First-principles data

| formula | space group | system | method | remark | result | experimental value |
|---|---|---|---|---|---|---|
| BiSb3S6 | - | sheet, +2% uniaxial strain in its plane, at right angles to a shortest lattice vector, other dimensions held | PBE | doubtful | conduction band minimum below the vacuum level 3.84 eV | - |
| Mg$_2$CuO$_3$ | Immm, No. 71 | - | PW91 | - | density of electronic states g(E) within roughly 0.2 eV on either side of the Fermi level 0.114 states/eV per atom | - |
| ordered Zr$_{0.5}$Ti$_{0.5}$O$_2$ | P2$_1$/m, No. 11 | -0.75% (100) biaxial strain | PBE | - | average volume per atom 11.1 Å³ per atom | - |
| NbSSe | R3m, No. 160 | -1.6% (0001) biaxial strain | r²SCAN | - | density of electronic states g(E) within roughly 0.2 eV on either side of the Fermi level 0.819 states/eV per atom; average electron speed at the Fermi level 2.493 10⁵ m/s | - |
| MnCoAl$_2$ | P4/mmm, No. 123 | +2.4% (110) biaxial strain | MACE-MPA-0 (machine-learned potential) | - | average volume per atom 12.5 Å³ per atom | - |
| CrTiCN | R3m, No. 160 | +2% (0001) biaxial strain | revTPSS | not the ground state | density of electronic states g(E) within roughly 0.2 eV on either side of the Fermi level 0.469 states/eV per atom; average electron speed at the Fermi level 3.577 10⁵ m/s; spin polarization near E$_F$ 39.02 %; maximum atom-resolved spin moment 2.268 μ_B; strain-induced change in total energy 11.37 meV atom⁻¹; half-trace of the in-plane stress tensor (compression negative) 10.48 GPa | - |
| titanium dioxide | P4$_2$/nmc, No. 137 | - | PBE | - | average volume per atom 10.2 Å³ per atom | TiO2 (P42/mnm): volume = 10.41 Å³/atom (diffraction) |
| 2H-AlCuO$_2$ | - | under 3 GPa | PBEsol | - | average volume per atom 9.8 Å³ per atom | AlCuO2 (P63/mmc) at ambient pressure: volume = 9.99 Å³/atom (diffraction) |
| GePb2O6 | C2 | - | MACE-MPA-0 (machine-learned potential) | without LO-TO splitting | ω$_{max}$(Γ) 685 1/cm | - |
| ordered Hf$_{0.25}$Zr$_{0.25}$Ti$_{0.5}$O$_2$ | P422, No. 89 | - | HSE06 | - | calculated band gap 4.61 eV | - |
| HfZr3N4 | C2/m | +1.2% uniaxial strain along [100] | vdW-DF-cx | - | calculated band gap 0.00 eV | - |
| AgCuMg$_2$ | P4/mmm, No. 123 | - | PBE | - | density of electronic states g(E) within roughly 0.2 eV on either side of the Fermi level 0.294 states/eV per atom; average electron speed at the Fermi level 11.17 10⁵ m/s | - |
| IGZO | R3m, No. 160 | -1.2% (0001) biaxial strain | PBEsol | doubtful | average electronic part of the relative permittivity 4.545; directionally averaged long-wavelength refractive index 2.132 | unstrained InGaZnO4 (phase not stated): electronic permittivity = 3.6 |
| rutile nickel fluoride | - | - | PBE | - | maximum atom-resolved spin moment 1.628 μ_B | ordered moment = 2 μB (tetragonal, for Ni, 23 K) |
| SnGe4Te5 | I4/mmm | at 4 GPa | PBEsol | - | average volume per atom 26.3 Å³ per atom | - |
| Sn | Fm-3m | - | PBEsol+SOC | - | density of electronic states g(E) within roughly 0.2 eV on either side of the Fermi level 0.533 states/eV per atom | - |
| Ga$_2$AlSb$_2$As | P3m1, No. 156 | - | PBE | - | E$_f$ -0.22 eV per atom | - |
| Tb$_2$Y$_4$Ni$_2$Ga | Immm, No. 71 | - | PBE | - | E$_f$ -0.36 eV per atom | - |
| Zn$_4$SeO$_7$ | F$\bar{4}$3m, No. 216 | - | PET-MAD-S 1.6 (machine-learned potential) | - | average volume per atom 12.3 Å³ per atom | - |
| MgAgInSn | F-43m | - | PBEsol | - | E$_f$ 0.01 eV per atom | - |
| ordered W$_{0.5}$Mo$_{0.5}$S$_{1.75}$Te$_{0.25}$ | P3m1, No. 156 | +0.75% (0001) biaxial strain | PBE+D3(BJ) | - | out-of-plane strain ε$_⊥$ for the (0001) orientation -0.244 % | - |
| Co$_4$Nb$_4$Ge$_7$ | I4/mmm, No. 139 | - | PBE | - | net magnetic moment μ 0.00 μ_B/atom | - |
| GeSSe | - | freestanding sheet, uniaxially strained in-plane by +2.4%, normal to a shortest lattice vector | PW91 | doubtful | work function 5.64 eV | - |
| RbFe$_2$S$_3$ | Cmcm, No. 63 | ε_[100] = -0.8%, uniaxial | MACE-MPA-0 (machine-learned potential) | - | strain-induced change in total energy 0.199 meV atom⁻¹; σ$_{uniaxial}$ (tensile > 0) -0.360 GPa | - |
| BaMnSb2 | I4/mmm | +1% uniaxial strain along [110] | PBEsol | - | net magnetic moment μ 0.00 μ_B/atom | - |
| FeMn3Zn4 | P4/mmm | - | PBE | - | density of electronic states g(E) within roughly 0.2 eV on either side of the Fermi level 0.620 states/eV per atom; spin polarization near E$_F$ -40.90 %; maximum atom-resolved spin moment 2.842 μ_B | - |
| cubic bismuth ferrite | - | - | PBEsol | - | calculated band gap 0.00 eV | - |
| ScNb$_2$ | P6$_3$/mmc, No. 194 | - | PW91 | - | E$_f$ 0.27 eV per atom | - |
| AuIn | P3m1, No. 156 | -3% (0001) biaxial strain | PBE | - | out-of-plane strain ε$_⊥$ for the (0001) orientation 2.996 % | - |
| Si$_2$GeO$_6$ | C2, No. 5 | -1% (001) biaxial strain | rigid-ion Morse (force field) | - | strain-induced change in total energy 0.656 meV atom⁻¹; half-trace of the in-plane stress tensor (compression negative) -0.768 GPa | - |
| Sc$_3$Si$_2$N$_3$O$_4$ | I$\bar{4}$m2, No. 119 | - | PBEsol | - | reciprocal of the direction-averaged inverse hole effective mass 1.072 m₀ | - |
| niobium disilicide | P6$_2$22, No. 180 | fixed MoSi$_2$ cell | PBEsol | - | C33 526.1 GPa; C44 149.4 GPa; Hill-averaged Poisson ratio 0.227; isotropic aggregate V$_P$ 8.917 km s⁻¹; isotropic aggregate V$_S$ 5.299 km s⁻¹; θ$_D$^el 738.4 K | unstrained NbSi2 (P6222): Poisson's ratio = 0.18 (295 K, resonant ultrasound), Debye temperature = 608 K (calorimetric, low-temperature specific heat); unstrained NbSi2 (P6422): C33 = 468 GPa (single crystal, resonant ultrasound spectroscopy), C44 = 145.3 GPa (single crystal, resonant ultrasound spectroscopy) |